DFT results

PBE predicts that Pb substituting for Al (site 2 of 3) in Al3GaO6 (R3) (1 in 12) has a substitution energy of 8.0 eV.
LDA predicts that the neutral cesium self-interstitial (Cs_i) in hexagonal perovskite cesium magnesium trichloride (30-atom cell, from the pure elements) (remark: doubtful: it includes the strain energy of another functional's geometry) has an E_f of 1.1 eV.
PBE+D3 gives ordered ZnS0.6Se0.4(11-20) surface (R3m) (7.7 Å film) a conduction band minimum below the vacuum level of 3.3 eV.
PBEsol predicts that a neutral vacancy on the phosphorus sublattice (VP) in wurtzite indium(III) phosphide (P6_3mc) (36-atom cell) (remark: doubtful) has a net spin magnetic moment per cell of 0.244 μB and a highest spin magnetic moment among all atomic sites of 0.013 μB.
PBE+D3(BJ) gives a sheet of 3R-MoSe2 (R3m) (2 layers) a cleaving energy of 0.6 J/m^2.
SCAN gives a (11-20) film of Na2HCl (about 7 Å thick ({110} on the underlying cubic axes)) a VBM depth below vacuum of 5.0 eV.
PET-OMat-S (machine-learned potential) gives Cd6Te2S3Se (Cm) a volume per atom of 30 Å³ per atom.
PBE+D3(BJ) predicts that the (110) surface of Mg2Si (Fm-3m) (4.5 Å film) has a VBM depth below vacuum of 3.7 eV.
HSE03 gives Cs3V2CrF12 (Amm2) a highest spin magnetic moment among all atomic sites of 2.379 μB.
CHGNet 0.3.0+D3(BJ) (machine-learned potential) gives CdCl2-type nickel(II) chloride a volume per atom of 18 Å³ per atom. As measured, NiCl2 (R-3m) has a volume of 20.31 Å³/atom (diffraction).
HSE06@PBE gives a (10-11) film of LiNbO3 (about 9 Å thick) a theoretical band gap E_g of 5.5 eV.
LDA predicts that GeBiSbSe4 (R3m) (remark: without LO-TO splitting) has a highest Γ-point phonon frequency of 209 cm^-1.